DFT results

Calculations on fluorite-type magnesium difluoride in No. 225 with GGA-PBEsol yield a lowest optical phonon at the zone centre (negative if imaginary) of 258.0 cm⁻¹.

With r²SCAN, we obtain for Ga4In2P3Sb3 in No. 156 a density of 5.086 g/cm³, a mean distance to the nearest neighbour of 2.478 Å, a lattice constant a of 4.207 Å, a lattice constant c of 20.59 Å and a mean distance from the P site to its 4 nearest neighbours of 2.506 Å.

Calculations on Au2GaY3 in No. 123 with HSE12s+SOC yield a volume of 23.1 Å³/atom.

With WC, we obtain for AuScSe2 in No. 164 (remark: doubtful: it includes the strain energy of another functional's geometry) an energy of formation of -0.92 eV/atom.

With PET-OMat-S+D3(BJ) (machine-learned potential), we obtain for Ga2TeS in P-3m1 (+4.5% shear strain between [1-100] and [0001]) (remark: without LO-TO splitting) a top optical phonon of 302 cm-1.

With OFR2, we obtain for AsBaRu in No. 129 ((001) plane strained biaxially by +2%) a volume of 28.9 Å³/atom.

Calculations on AgAl3P2Se2 in No. 115 with GGA-PBEsol yield a mean electron mass of 0.39 m_e.

Calculations on Co2FeAl in Fm-3m (-3% biaxial strain in the (001) plane) with GGA-PBEsol yield a volume of 10.9 Å³/atom.

Calculations on Al2As4Ca2Sr in No. 12 with PET-OMat-S (machine-learned potential) yield an energy of formation of -0.89 eV/atom.

With GGA-PBEsol, we obtain for Sr2CdO2ClBr in I4mm (on the lattice of Sr2ZnO2ClBr) a static permittivity of 14.4.

Calculations on T′-lanthanum copper oxide ((110) plane strained biaxially by +1%) with r²SCAN (remark: without LO-TO splitting) yield a top optical phonon of 486 cm-1. In experiments on unstrained La2CuO4 (Cmce), the highest zone-centre phonon is 684 cm⁻¹ (10 K, infrared reflectance with Kramers-Kronig analysis).

With HISS, we obtain for Mo2NiRu3 in No. 156 (strained +2.25% in shear between [11-20] and [1-100]) a density of states within about 0.2 eV of the Fermi level of 0.721 states/eV per atom, an energy relative to the unstrained cell of 2.139 meV/atom and a shear stress of 2.155 GPa.

Calculations on Ta2W3Zr in No. 123 with GGA-PBEsol yield a phonon-limited resistivity at 300 K of 12.5 μΩ cm.

With r²SCAN, we obtain for As2In5Sb3 in No. 44 an energy of formation of -0.29 eV/atom.

Calculations on Pb3S4Sn in No. 166 with PET-OMAD-S (machine-learned potential) yield an energy of formation of -0.53 eV/atom.

With r²SCAN, we obtain for NbRu2 in No. 194 a resistivity times mean free path, ρλ (along c) of 9.707 10⁻¹⁶ Ω m².

Calculations on Ni3In2Ag in P6/mmm with HSE yield a density of states within about 0.2 eV of the Fermi level of 0.458 states/eV per atom.

With r2SCAN+D3(BJ)-ATM, we obtain for AgGa3In2S4Se4 in No. 3 a volume of 24.5 Å³/atom.

Calculations on tetragonal zirconium oxide (strained +1.5% in shear between [100] and [001]) with r²SCAN yield a mean distance to the nearest neighbour of 2.075 Å, a shortest distance from O to its first shell of neighbours of 2.075 Å and a longest distance from O to its first shell of neighbours of 2.078 Å.

With r²SCAN, we obtain for CuIn2LiSeTe3 in No. 8 (remark: doubtful) a mean electron mass of 0.11 m_e.

Calculations on LaGaAl in Amm2 with PET-OMat-S (machine-learned potential) yield an energy of formation of -0.60 eV/atom.

With GGA-PBEsol, we obtain for AlAsIn2Sb2 in No. 119 (remark: doubtful: the gap is so narrow that the bands may be crossed or inverted) a calculated band gap of 0.04 eV.

With r2SCAN+SOC, we obtain for Ag5Sr in No. 216 an energy of formation of -0.14 eV/atom.

Calculations on plutonium(III) chloride in No. 176 ((0001) plane strained biaxially by +1.5%) with PET-OMat-S (machine-learned potential) yield an energy relative to the unstrained cell of 1.379 meV/atom and a mean in-plane stress, positive in tension of 0.555 GPa.

Calculations on Al2As3In6Sb5 in No. 8 with r²SCAN (remark: doubtful: the gap is so narrow that the bands may be inverted) yield a mean electron mass of 0.03 m_e.

With GGA-PBEsol, we obtain for Au3CuMg2Y2 in No. 107 an energy of formation of -0.57 eV/atom.

Calculations on InIr2Zr in No. 139 with GGA-PBEsol (remark: without LO-TO splitting) yield a top optical phonon of 222 cm-1.

With DFT-LDA, we obtain for Hf2Sn in No. 65 ((100) plane strained biaxially by -1%) a density of states within about 0.2 eV of the Fermi level of 0.623 states/eV per atom, an energy relative to the unstrained cell of 1.804 meV/atom and a mean in-plane stress, positive in tension of -1.484 GPa.

Calculations on B8LuSc3 in No. 191 with HISS yield an elastic Debye temperature of 955.0 K.

With r²SCAN, we obtain for Mo9NbW2 in No. 71 a density of states within about 0.4 eV of the Fermi level of 0.535 states/eV per atom, a highest zone-centre vibration of the computed cell of 270.6 cm⁻¹ and an energy of mixing from NbMo3 and WMo3 in the Immm structure of -4.521 meV/atom.

Calculations on HfN in P-62m with DFT-LDA yield a density of states within about 0.2 eV of the Fermi level of 0.623 states/eV per atom.

With PET-OMat-S (machine-learned potential), we obtain for AgAu2NaSe2 in No. 12 an energy of formation of -0.35 eV/atom.